At the DFT-PBE level, Ca₂HfO₄ (Pbam) shows a volume per atom of 13.4 Å³/atom.
According to PET-OMAD-S (machine-learned potential), HfNi₂Si₂ (I4/mmm) (+2% biaxial strain in the (001) plane) has a volume per atom of 13.5 Å³/atom.
At the PBEsol+D3 level, 3C-SiC (F4̄3m) shows a volume per atom of 10.3 Å³/atom. As measured, it has a volume of 10.35 Å³/atom (diffraction).
At the MACE-MPA-0 (machine-learned potential) level, Fe₇Co (P2/m) (-3% uniaxial strain along [010]) shows a volume per atom of 11.7 Å³/atom.
At the PET-OMat-S+D3(BJ) (machine-learned potential) level, beta-CuCl (-2% uniaxial strain along [1-100]) shows a volume per atom of 18.7 Å³/atom. In the lab, unstrained CuCl (P63mc) shows a volume of 21.25 Å³/atom (diffraction).
At the GFN1-xTB (tight binding) level, Y₃Si₆N₁₁ (P4bm) (at 12 GPa) shows a volume per atom of 11.1 Å³/atom.
According to DFT-PBEsol, Na₂S (P6₃/mmc) has a volume per atom of 20.0 Å³/atom. In experiments on Na2S (Fm-3m), the volume is 23.39 Å³/atom (diffraction).
According to DFT-r2SCAN, Al₂AsBi (P3m1) has a volume per atom of 27.3 Å³/atom.
At the DFT-PBE level, SrCu2PbSe4 (Ama2) shows a volume per atom of 26.0 Å³/atom.
At the DFT-PBEsol level, Li₅F₃Cl₂ (R3̄m) (at 6 GPa) shows a volume per atom of 10.2 Å³/atom.
At the DFT-PBE level, Ca8Fe3Rh2 (Pm-3m) shows a volume per atom of 27.1 Å³/atom.
At the DFT-PBEsol level, Ga₄As₃Sb (Cm) shows a volume per atom of 24.1 Å³/atom.